Calculated properties

* Na2HgO2 (sodium mercury oxide) (I4/mmm), (110) slab, 7.4 Å film: PBE0@PBE calculated electronic band gap 4.25 eV
* magnesium metasilicate (MgSiO3) (C2/m): DFT-PBE calculated electronic band gap 4.43 eV [measured: MgSiO3 (enstatite, Pbca): band gap = 8.8 eV (300 K, normal-incidence specular reflectance)]
* WMoO6 (Pm): PBE0@PBE calculated electronic band gap 3.64 eV
* o-zirconium ruthenium phosphide, (001) slab, 3.6 Å film: DFT-PBEsol calculated electronic band gap 0.00 eV [measured: bulk ZrRuP (C37, Pnma): band gap = 0 eV (a metal, no gap)]
* GaAlAs2 (Cm), (010) surface, 6.0 Å film: DFT-PBEsol calculated electronic band gap 0.86 eV
* gallium(II) sulfide (GaS) (R-3m), free-standing 2D crystal, 2 layers: PBE+D3(BJ) calculated electronic band gap 2.00 eV [measured: GaS (3-layer polytype, R-3m): band gap = 2.55 eV (film, room-temperature photoluminescence)]
* ZrTiO4, (001) film, about 8 Å thick ({001} on the underlying tetragonal axes), with Se for the outermost O: DFT-PBE calculated electronic band gap 1.01 eV
* silver bismuth disulfide (AgBiS2) (R-3m), (11-20) slab, 6.2 Å film: DFT-HSE06 calculated electronic band gap 1.29 eV [measured: bulk AgBiS2 (phase not stated): band gap = 0.9 eV (reflectivity)]
* ordered Sc0.5Al0.5N (P4/mmm): DFT-PBE calculated electronic band gap 0.70 eV
* Hf2O8SiTi (I-4m2): DFT-HSE06 calculated electronic band gap 5.55 eV
* ordered Ge0.5Si0.5O2 (Pmn2_1): HSE06@PBE calculated electronic band gap 4.85 eV
* ordered ZnSe0.5Te0.5 (P3m1), (11-20) slab, 8.3 Å film: DFT-HSE06 calculated electronic band gap 2.90 eV [measured: bulk ZnSe0.5Te0.5 (alloy, F-43m): band gap = 2.12 eV]
* HfSSe (P2/m), free-standing 2D crystal, 2 layers: HSE06@PBE calculated electronic band gap 1.30 eV
* CdGe2O7Sn (C2): PBE0@PBE calculated electronic band gap 4.39 eV
* copper indium sulfide (CuInS2) (P6_3/mmc), (11-20) slab, 9.8 Å film: DFT-r2SCAN calculated electronic band gap 1.32 eV [measured: bulk CuInS2 (chalcopyrite, I-42d): band gap = 1.43 eV]
* SnSi5 (Imm2), (010) surface, 11.9 Å film, hydrogen-capped: WC calculated electronic band gap 0.59 eV
* AlGa2P3 (Cmc21), (100) surface, 17.5 Å film: PBE0@PBE calculated electronic band gap 2.96 eV
* rock-salt rubidium bromide (Fm-3m), (110) slab, 9.9 Å film: PBE0@PBE calculated electronic band gap 5.62 eV [measured: bulk RbBr (Fm-3m): band gap = 7.7 eV (single crystal)]
* intermetallic WCu (P4/nmm), (100) slab, 9.5 Å film: DFT-PBEsol calculated electronic band gap 0.00 eV
* cubic SrF2 (Fm-3m): rev-vdW-DF2 calculated electronic band gap 6.53 eV
* HP3-silicon disulfide, (110) slab, 10.0 Å film: DFT-PBEsol calculated electronic band gap 2.43 eV
* B4N3P (Cm), (010) surface, 5.4 Å film: HSE06@PBE calculated electronic band gap 3.83 eV
* cubic aluminium phosphide, (110) slab, 5.8 Å film: DFT-HSE06 calculated electronic band gap 1.09 eV [measured: bulk AlP (F-43m): band gap = 2.45 eV (300 K)]
* rock-salt silver(I) chloride (Fm-3m): DFT-HSE06 calculated electronic band gap 2.44 eV [measured: band gap = 3.2 eV (indirect)]
* ordered Mg0.5Cd0.5S (P3m1), (11-20) slab, 6.0 Å film: HSE06@PBE calculated electronic band gap 3.65 eV
* ordered PbTe0.5S0.5 (P4/mmm), (110) slab, 9.5 Å film: DFT-PBE calculated electronic band gap 0.32 eV
* ferrous sulfide (FeS) (P4/nmm), free-standing 2D crystal, 3 layers: MS2 (remark: doubtful) calculated electronic band gap 0.00 eV [measured: FeS (P-62c): band gap = 0.1 eV (p-type)]
* B2NP (P-4m2): DFT-r2SCAN calculated electronic band gap 0.64 eV
* Pd6Si2Ge (P-6): LDA (VWN) calculated electronic band gap 0.00 eV
* EuGa4 (I4/mmm): DFT-PBE calculated electronic band gap 0.00 eV
* ordered In0.25Ga0.75P0.75As0.25 (P1): revTPSS calculated electronic band gap 1.05 eV
* ordered In0.6Ga0.2Al0.2P (R3m): HSE03 calculated electronic band gap 1.46 eV